First-principles data

PET-OMat-S (machine-learned potential) predicts that ilmenite-type zinc tin trioxide (biaxial ε∥ = +0.5%, (0001) plane) has a mean atomic volume of 12 A^3/atom.
DFT-PBE predicts that monoclinic Co3 Ni1 Si8 (No. 12) (biaxial ε∥ = -1.5%, (100) plane) has a mean atomic volume of 13 A^3/atom.
PET-OMat-S+D3(BJ) (machine-learned potential) gives Bi3SbSTe5 (P1) a mean atomic volume of 32 A^3/atom.
MACE-MPA-0 (machine-learned potential) predicts that ScVIr6B (F-43m) has a mean atomic volume of 14 A^3/atom.
MACE-MPA-0 (machine-learned potential) gives monoclinic Nb1 O8 Ta1 Y2 (No. 5) (biaxial ε∥ = +0.75%, (010) plane) a mean atomic volume of 13 A^3/atom.
DFT (LDA) predicts that tetragonal Pb4 S3 Sn1 Te2 (No. 107) has a mean atomic volume of 28 A^3/atom.
EAM (force field) predicts that trigonal Co2 Pd1 (No. 164) has a mean atomic volume of 13 A^3/atom.
DFT-PBEsol gives orthorhombic Ge1 Ir1 Ni1 (No. 31) a mean atomic volume of 13 A^3/atom.
DFT-PBEsol gives orthorhombic Ge3 Si2 Sn1 (No. 44) a mean atomic volume of 23 A^3/atom.
BLYP predicts that stishovite (SiO2) (P42/mnm) has a mean atomic volume of 8 A^3/atom. Experimentally, it has a volume of 7.75 Å³/atom (diffraction).
RPBE predicts that tetragonal I2 Li4 Se2 Sr1 (No. 123) (-2% uniaxial strain parallel to [110]) has a mean atomic volume of 30 A^3/atom.
DFT-PBE gives fcc platinum a mean atomic volume of 16 A^3/atom. In experiments on Pt (Fm-3m), the volume is 15.09 Å³/atom (diffraction).
MACE-MPA-0 (machine-learned potential) predicts that orthorhombic Pd1 Pt1 Si2 (No. 31) (+0.5% uniaxial strain parallel to [100]) has a mean atomic volume of 15 A^3/atom.
PET-MAD-S 1.6 (machine-learned potential) predicts that orthorhombic Mo1 O12 W3 (No. 38) (-2% uniaxial strain parallel to [100]) has a mean atomic volume of 14 A^3/atom.
DFT (LDA) predicts that Al3BN4 (P3m1) (at 6 GPa) has a mean atomic volume of 9 A^3/atom.
WC gives SrCaPCl (P4/mmm) a mean atomic volume of 26 A^3/atom.
DFT-PBEsol gives cubic perovskite lead metastannate a mean atomic volume of 14 A^3/atom. As measured, PbSnO3 (Fd-3m) has a volume of 15.39 Å³/atom (diffraction).
MACE-MPA-0 (machine-learned potential) gives trigonal Al1 Au1 Te2 (No. 156) (biaxial ε∥ = -3.6%, (0001) plane) a mean atomic volume of 30 A^3/atom.
SCAN gives hexagonal Mg4 S1 Se3 (No. 187) a mean atomic volume of 24 A^3/atom.
PET-OMat-S (machine-learned potential) predicts that tetragonal Ga2 In1 P3 (No. 119) has a mean atomic volume of 23 A^3/atom.
DFT-PBE predicts that orthorhombic Ag1 K2 S4 Ta1 (No. 70) has a mean atomic volume of 29 A^3/atom. When Ag1 K2 S4 Ta1 (Fddd) is measured, the volume is 27.69 Å³/atom (diffraction).
GFN1-xTB (tight binding) gives monoclinic Pb1 Si7 (No. 6) a mean atomic volume of 24 A^3/atom.
DFT-r2SCAN gives trigonal Cd6 S1 Se1 Te4 (No. 143) (+1.2% uniaxial strain parallel to [1-100]) a mean atomic volume of 32 A^3/atom.
DFT-PBE predicts that Fe5CdO8 (F-43m) (at 3 GPa) has a mean atomic volume of 11 A^3/atom.